First-principles data

1. As$_{2}$B$_{4}$PSb (space group Cm), (010)-oriented surface, 5.1 Å film: PBEsol+D3(BJ) computed band gap 0.00 eV
2. AlSiY (space group I4$_{1}$md), (110)-oriented surface, 7.2 Å film: DFT (PBEsol) computed band gap 0.00 eV
3. FeSbSe (space group P2$_{1}$/c): rev-vdW-DF2 computed band gap 0.58 eV
4. MgO$_{5}$TiZr (space group C2/m), (100)-oriented surface, 10.0 Å film: rMS-RPBEl computed band gap 3.06 eV
5. BeCdSeTe (space group P3m1): GW (G0W0@r²SCAN) computed band gap 2.48 eV
6. Mo$_{5}$Ti$_{3}$ (space group C2/m), (010)-oriented surface, 4.5 Å film: hybrid DFT (HSE06) computed band gap 0.00 eV
7. InZnZr$_{2}$, (100)-oriented film, about 11 Å thick ({110} on the underlying tetragonal axes), with Cd for the outermost In: hybrid DFT (HSE06) computed band gap 0.00 eV
8. Ag$_{5}$Al$_{9}$Cu (space group C2): DFT (r2SCAN) computed band gap 0.00 eV
9. CrTiZrN3 (space group I4mm), (110) surface, 6.5 Å film: HSE12 computed band gap 0.00 eV
10. BiSeBr (space group P63mc): HSE06+D3 computed band gap 1.95 eV [experimental value: BiSeBr (Pnma): optical gap = 1.54 eV (light polarised E perpendicular to c)]
11. HfRh$_{2}$Y$_{2}$ (space group P4/mbm), (100)-oriented surface, 10.4 Å film: v2-sregTM computed band gap 0.00 eV
12. GeSc$_{6}$Te$_{5}$ (space group C2/m), (010)-oriented surface, 18.3 Å film: HSEsol computed band gap 0.00 eV
13. L12 TiAl3 (space group Pm-3m): hybrid DFT (HSE06) computed band gap 0.00 eV [experimental value: TiAl3 (phase not stated): band gap = 0 eV (metallic, no gap)]
14. MnPtSe$_{4}$ (space group C2/m), two-dimensional structure, 2 layers: PBEsol+DMFT (remark: not the ground state) computed band gap 0.39 eV
15. AuPdSn$_{2}$Sr (space group P4/nmm), (100)-oriented surface, 9.3 Å film: hybrid DFT (HSE06) computed band gap 0.00 eV
16. germanium phosphide (space group R3m), two-dimensional structure, 4 layers: PBEsol+D3 (remark: doubtful: the gap is so narrow that the bands may be crossed or inverted) computed band gap 0.10 eV [experimental value: bulk GeP (C2/m): band gap = 0.9 eV]
17. ordered InTe$_{0.5}$Se$_{0.5}$ (space group R$\bar{3}$m): hybrid DFT (HSE06) computed band gap 0.00 eV
18. Mo$_{2}$Ta$_{5}$ (space group R$\bar{3}$m), (0001)-oriented surface, 19.5 Å film: hybrid DFT (HSE06) computed band gap 0.00 eV
19. KNaRbSb (space group F$\bar{4}$3m), (110)-oriented surface, 11.5 Å film: TASK computed band gap 1.65 eV
20. Os3Pd4 (space group C2/m): hybrid DFT (HSE06) computed band gap 0.00 eV
21. Au$_{2}$Sn$_{3}$ (space group P6$_{3}$/mmc), (0001)-oriented surface, 6.6 Å film: hybrid DFT (HSE06) computed band gap 0.00 eV
22. PdSrTe (space group P$\bar{6}$m2), (11$\bar{2}$0)-oriented surface, 6.9 Å film: DFT (PBEsol) computed band gap 0.46 eV
23. HgRbSbSe$_{3}$ (space group P2$_{1}$/c), (001)-oriented surface, 4.2 Å film: hybrid DFT (HSE06) computed band gap 1.84 eV [experimental value: bulk HgRbSbSe3 (P21/c): optical gap = 1.7 eV (roughly, at an unstated temperature, by diffuse reflectance)]
24. AlFeMnMoV (space group R3m), (11$\bar{2}$0)-oriented surface, 8.1 Å film: hybrid DFT (HSE06) computed band gap 0.00 eV
25. Cr$_{2}$GeS$_{6}$V (space group R3): PBEsol+DMFT computed band gap 0.00 eV
26. AuCuInPt (space group I$\bar{4}$m2), (100)-oriented surface, 9.9 Å film: hybrid DFT (HSE06) computed band gap 0.00 eV
27. AuBr$_{3}$K (space group C2/m), (100)-oriented surface, 16.2 Å film: optB88-vdW computed band gap 0.55 eV
28. BaInSr (space group F$\bar{4}$3m), (110)-oriented surface, 11.5 Å film: hybrid DFT (HSE06) computed band gap 0.00 eV
29. Ga$_{2}$Ru (space group Fddd), (001)-oriented surface, 8.7 Å film: hybrid DFT (HSE06) computed band gap 0.00 eV [experimental value: bulk Ga2Ru (Fddd): optical gap = 0.85 eV (298 K)]
30. LaZnRhGe2 (space group I-4m2): hybrid DFT (HSE06) computed band gap 0.00 eV
31. Ba$_{3}$C$_{3}$IrN$_{3}$ (space group P6$_{3}$/m): hybrid DFT (HSE06) computed band gap 1.15 eV
32. Sr3As2 (space group Immm), (100) surface, 11.4 Å film: DFT (r2SCAN) computed band gap 0.00 eV